- C6F6 (space group P21/c): PET-MAD-S 1.6+D3(BJ) (machine-learned potential) (remark: doubtful: it relaxed to a cell whose proportions differ from the given one's by over 8%) V/N 12.1 Å^3/atom [experiment: C6F6 (I41/a): volume 12.62 Å³/atom (125 K, diffraction)]
- CdMgS<sub>2</sub> (space group #8): r²SCAN V/N 24.0 Å^3/atom
- Cu<sub>3</sub>Nb<sub>5</sub> (space group #123): PBEsol V/N 15.3 Å^3/atom
- SrPdFeAs2 (space group F222), +1.6% uniaxial strain along [001]: PBEsol V/N 19.3 Å^3/atom
- C<sub>2</sub>ClNO (space group #2), at p = 1.5 GPa: rev-vdW-DF2 V/N 15.2 Å^3/atom
- ZnHg<sub>2</sub>SeTe<sub>2</sub> (space group #156), at p = 4 GPa: PBEsol V/N 28.3 Å^3/atom
- SnMg<sub>3</sub>Si<sub>2</sub>O<sub>8</sub> (space group #12), biaxially strained by +1% in the (100) plane: PBEsol V/N 12.1 Å^3/atom
- SbGaO3 (space group P4mm): HSE06+D3 V/N 12.2 Å^3/atom
- Au<sub>3</sub>Zr (space group #59): MACE-MPA-0 (machine-learned potential) V/N 18.6 Å^3/atom
- Al<sub>2</sub>Pd<sub>5</sub>Y (space group #139), at p = 5 GPa: PET-OMat-S (machine-learned potential) V/N 15.5 Å^3/atom
- CoPd5 (space group R32): r²SCAN V/N 14.6 Å^3/atom
- HgBaKSb (space group #131): MACE-MPA-0+D3(BJ) (machine-learned potential) V/N 34.7 Å^3/atom
- SnIn<sub>4</sub>Te<sub>4</sub> (space group #205): LDA V/N 32.5 Å^3/atom
- C<sub>2</sub>H<sub>8</sub>N<sub>4</sub>O<sub>3</sub> (space group #14), at p = 0.5 GPa: PET-OMat-S+D3(BJ) (machine-learned potential) V/N 8.2 Å^3/atom [experiment: C2H8N4O3 (P21/c) at ambient pressure: volume 8.65 Å³/atom (293 K, diffraction)]
- HfCu (space group #221): PBEsol (remark: doubtful) V/N 16.4 Å^3/atom
- Ni<sub>7</sub>Zr (space group #187): MACE-MPA-0 (machine-learned potential) V/N 12.1 Å^3/atom
- CdI2-type YbI<sub>2</sub>: r²SCAN+D3(BJ) V/N 39.5 Å^3/atom
- Co<sub>3</sub>Ge (space group #221): PBEsol V/N 10.9 Å^3/atom
- cubic antiperovskite Ca<sub>3</sub>GeO: r²SCAN V/N 21.0 Å^3/atom [experiment: volume 21.14 Å³/atom (diffraction)]
- ZrTi2Nb6 (space group C2/m): PBEsol V/N 17.7 Å^3/atom
- PuS (space group Pm-3m): vdW-DF2 V/N 23.2 Å^3/atom [experiment: PuS (Fm-3m): volume 21.14 Å³/atom (diffraction)]
- NbTi<sub>3</sub>CN<sub>3</sub> (space group #38): PET-OMat-S (machine-learned potential) V/N 10.1 Å^3/atom
- MnGdSi (space group #129), biaxially strained by -1% in the (100) plane: PBEsol V/N 17.7 Å^3/atom
- Ag<sub>5</sub>Hf<sub>2</sub> (space group #139): r²SCAN V/N 18.7 Å^3/atom